{"formula": "hafnium tantalum carbide HfTa2C3", "sg": "I4/mmm", "case": "P substitutional on C (P_C) (next to 4 Hf and 2 Ta), sublattice concentration 1/15", "xc": "MACE-MPA-0 (machine-learned potential)", "substitution energy [eV]": 1.32}
{"formula": "Sc2Se2Te", "sg": "R-3m", "case": "isolated sheet, N = 2 layers", "xc": "rVV10", "conduction band minimum below the vacuum level [eV]": 4.74}
{"formula": "scandium ruthenium carbide Sc3RuC4", "sg": "Immm", "case": "(100) face, slab thickness = 6.6 Å", "xc": "DFT (r2SCAN)", "surface energy [J/m²]": 2.23}
{"formula": "(001)-oriented ordered PdGe0.5Si0.5 surface", "sg": "P2_1/m", "case": "slab thickness = 6.3 Å", "xc": "DFT (LDA)", "density of states within about 0.2 eV of the Fermi energy [states/eV per atom]": 0.599}
{"formula": "Yb4S3O", "sg": "Pm-3m", "xc": "WC", "remark": "doubtful: it includes the strain energy of another functional's geometry", "YbO–YbS mixing energy (Fm-3m endmembers as reference) [meV/atom]": 154.7}
{"formula": "ordered Zn0.5Cd0.25Hg0.25S", "sg": "P-42m", "xc": "DFT-PBE", "direction-averaged hole mass mh (harmonic mean) [m0]": 0.260, "isotropic shear modulus μ (Hill approximation) [GPa]": 23.25, "E_VRH [GPa]": 61.86, "highest Gamma-point phonon wavenumber of the calculated cell [cm-1]": 289.2, "CdHg3S4–Zn3CdS4 mixing energy (P-43m endmembers as reference) [meV/atom]": 7.612, "Poisson's ratio (Hill)": 0.330}
{"formula": "lanthanum iridium germanide LaIrGe3", "sg": "I4mm", "xc": "DFT (r2SCAN)", "density of states within about 0.4 eV of the Fermi energy [states/eV per atom]": 0.296}
{"formula": "Ge2TeS", "case": "sheet", "xc": "SCAN", "remark": "doubtful: it includes the strain energy of another functional's geometry", "ΔHf [eV per atom]": -0.05}
{"formula": "Co-Cu compound CoCu", "sg": "P6_3/mmc", "xc": "DFT-PBEsol", "minimum optical phonon frequency ω_min at the Γ point (imaginary modes negative) [cm-1]": 88.78}
{"formula": "lead tin titanium oxide Pb2SnTiO6", "sg": "P4mm", "case": "neutral Pb vacancy (V_Pb), vs. pure elements, 40 atoms/cell", "xc": "PET-OMAD-S (machine-learned potential)", "E_form [eV]": 3.95}
{"formula": "(010)-oriented ordered Hf0.5Ti0.5Si surface", "sg": "P2_1/m", "case": "slab thickness = 7.4 Å", "xc": "DFT-PBEsol", "WF [eV]": 3.60}
{"formula": "(110)-oriented zinc-blende cadmium sulfide surface", "sg": "F-43m", "case": "slab thickness = 6.2 Å", "xc": "hybrid DFT (HSE06)", "conduction band minimum below the vacuum level [eV]": 3.65, "experimental value": "CdS (P63mc): electron affinity = 4.5 eV (approximate value)"}
{"formula": "CuSnO2", "sg": "P4mm", "case": "sheet, 3 layers", "xc": "r2SCAN+D3(BJ)", "remark": "doubtful", "WF [eV]": 4.99}
{"formula": "PdSe2", "sg": "Pa-3", "case": "Sb substituting for Se, 12.5% Sb", "xc": "rev-vdW-DF2", "density of states within about 0.4 eV of the Fermi energy [states/eV per atom]": 0.553}
{"formula": "MgZn4O5", "sg": "I4/mmm", "case": "Cu substituting for Zn (site 2 of 2), 1 in 20", "xc": "r2SCAN+rVV10", "remark": "doubtful: it includes the strain energy of another functional's geometry", "substitution energy [eV]": 2.11}
{"formula": "nickel hydride", "case": "thin film exposing the (001) face, around 11 angstroms thick, outermost nickel swapped out for lithium", "xc": "DFT-PBEsol", "density of states within about 0.2 eV of the Fermi energy [states/eV per atom]": 0.367}
{"formula": "fluorite-type cobalt disilicide", "case": "Ga substitutional on Si (Ga_Si), sublattice concentration 1/16", "xc": "revPBE", "remark": "doubtful: it includes the strain energy of another functional's geometry", "substitution energy [eV]": 0.72}
{"formula": "ordered GeS0.5Se0.5", "sg": "P2_1/m", "case": "isolated sheet, N = 2 layers", "xc": "rVV10", "cleavage energy [J/m²]": 0.52}
{"formula": "Ag-Zn compound Ag3Zn", "case": "thin film exposing the (111) face, around 9 angstroms thick, outermost silver swapped out for platinum", "xc": "DFT-PBEsol", "nearest-neighbor distance averaged over all atoms [Å]": 2.684, "geometric thickness (center to center of the outermost atoms) [Å]": 6.890, "first-neighbor distance from a substitutional site to the film's host atoms [Å]": 2.597}
{"formula": "nickel gallium antimonide Ni2GaSb", "sg": "Pmn2_1", "xc": "DFT-PBEsol", "density of states within about 0.2 eV of the Fermi energy [states/eV per atom]": 0.312}
{"formula": "ZnAl2", "sg": "P-3m1", "case": "(10-10) surface, 14.5 Å film", "xc": "r2SCAN+D4", "remark": "doubtful: it includes the strain energy of another functional's geometry", "surface energy [J/m²]": 1.09}
{"formula": "magnesium indium antimonide Mg4InSb", "sg": "R-3m", "xc": "DFT-PBEsol", "remark": "doubtful", "density of states within about 0.2 eV of the Fermi energy [states/eV per atom]": 0.236}
{"formula": "NbOI2", "sg": "C2", "case": "sheet, 1 layer", "xc": "r2SCAN+D3(BJ)", "conduction band minimum below the vacuum level [eV]": 4.35}
{"formula": "ordered ScGa0.5Al0.5O3", "sg": "R3", "case": "neutral Ga antisite on the Sc site (Ga_Sc) (site 1 of 2), vs. pure elements, 40 atoms/cell", "xc": "DFT-PBEsol", "E_form [eV]": 4.08}
{"formula": "AlB2-type NbB2", "sg": "P6/mmm", "case": "Hf substituting for Nb, under +1.2% of biaxial strain in the (0001) plane, 1 in 8", "xc": "DFT-PBEsol", "density of states within about 0.4 eV of the Fermi energy [states/eV per atom]": 0.311}
{"formula": "ordered GaP0.75As0.25", "sg": "P-4m2", "case": "Zn substitutional on Ga (Zn_Ga) (next to 2 As and 2 P), sublattice concentration 1/16", "xc": "DFT (LDA)", "calculated widest DOS gap near the Fermi level EF [eV]": 1.084, "calculated energy gap between occupied and unoccupied states [eV]": 0.000, "experimental value": "GaP0.75As0.25 (alloy, F-43m): band gap = 2.12 eV (300 K, indirect, single-crystal epitaxial film, optical measurement)"}
{"formula": "(11-20)-oriented thallium indium disulfide-II surface", "case": "slab thickness = 3.8 Å", "xc": "hybrid DFT (HSE06)", "calculated smallest direct gap [eV]": 2.623, "experimental value": "bulk TlInS2 (layered, C2/c): smallest direct gap = 2.58 eV (10 K, absorption and reflection spectroscopy)"}
{"formula": "GaAsP2Se6", "sg": "R3", "case": "isolated sheet, N = 4 layers", "xc": "rVV10", "remark": "doubtful", "ionization energy [eV]": 5.10}
{"formula": "(110)-oriented half-Heusler NiLuSb surface", "case": "slab thickness = 8.7 Å", "xc": "DFT (r2SCAN)", "WF [eV]": 3.57}
{"formula": "ReCoP", "sg": "Pnma", "case": "(001) surface, 10.1 Å film", "xc": "DFT-PBE", "nearest-neighbor distance averaged over all atoms [Å]": 2.220, "geometric slab thickness excluding atomic radii [Å]": 8.690, "shortest interatomic distance d_min [Å]": 2.121}
{"formula": "Ti3V2Si3", "sg": "P63/mcm", "case": "Cr substituting for V, 1 in 8", "xc": "DFT-PBEsol", "unit-cell parameter a [Å]": 7.260, "unit-cell edge length c [Å]": 4.877, "doped-site bond distance d_avg, averaged over the 8 nearest neighbours [Å]": 2.484, "change in average atomic volume [%]": -0.624}
{"formula": "tin magnesium oxide SnMgO2", "sg": "Aem2", "case": "isolated sheet, N = 2 layers", "xc": "rev-vdW-DF2", "nearest-neighbor distance averaged over all atoms [Å]": 2.068, "geometric thickness (center to center of the outermost atoms) [Å]": 17.50, "average interlayer spacing [Å]": 10.44}